compound & space group & system & measured & method & remark & result \\
\hline
rock-salt LaP & Fm$\bar{3}$m & with r2SCAN cell and atomic positions & - & DD-r2SCANH & - & computed least direct gap 0.54 eV \\
monoclinic Ga$_{2}$S$_{3}$ & - & - & a = 11.117, b = 6.404, c = 7.03 Å (powder, X-ray diffraction, on the paper's own axes) & r2SCAN+rVV10 & - & lattice constant a 11.124 Å; lattice constant b 6.401 Å; lattice constant c 7.024 Å; cell angle β 121.02 degrees \\
Cr$_{2}$(SO$_{4}$)$_{3}$ & R$\bar{3}$ & - & volume 12.30 Å³/atom (diffraction) & vdW-DF2 & - & volume 13.1 Å³ per atom \\
rhodochrosite (MnCO3) & R-3c & - & C11 224 GPa (Brillouin scattering), C12 93 GPa (Brillouin scattering), C13 76 GPa (Brillouin scattering) & vdW-DF3-opt2 & - & isotropic shear modulus 45.8 GPa; isotropic Young's modulus 120 GPa; isotropic Poisson's ratio 0.312; elastic constant C11 209 GPa; elastic constant C12 88.3 GPa; elastic constant C13 71.1 GPa \\
Ti5Si3 & P63/mcm & - & - & HSE06+D3 & - & magnetic moment 0.00 μB per atom \\
HfGeO4 & I41/a & - & a = 4.862 Å (scheelite, X-ray diffraction) & BLYP & - & lattice constant a 4.938 Å; lattice constant c 10.779 Å \\
beta-GaS & - & - & formation enthalpy -209.3 kJ/mol (298 K) & SCAN & - & formation energy -0.73 eV per atom \\
β-K$_{3}$AlF$_{6}$ & - & - & - & PBE0 & - & volume 15.5 Å³ per atom \\
sulvanite-type Cu$_{3}$NbS$_{4}$ & - & with r2SCAN cell and atomic positions & - & HSE06 & - & computed least direct gap 3.11 eV \\
RbAuI3 & C2/m & on the r2SCAN+rVV10 structure & band gap 1.11 eV (distorted double perovskite, monoclinic, powder absorption spectroscopy) & DD-r2SCANH & without spin–orbit coupling, which may invert its bands & computed band gap 0.95 eV \\
Pd$_{2}$ZrGa & Fm$\bar{3}$m & - & - & PET-MAD (a learned potential that was trained on r2SCAN), at its own relaxed structure and not DFT's & - & formation energy -0.75 eV per atom \\
Rb$_{2}$CuVS$_{4}$ & Fddd & - & - & PBEsol & - & formation energy -1.04 eV per atom \\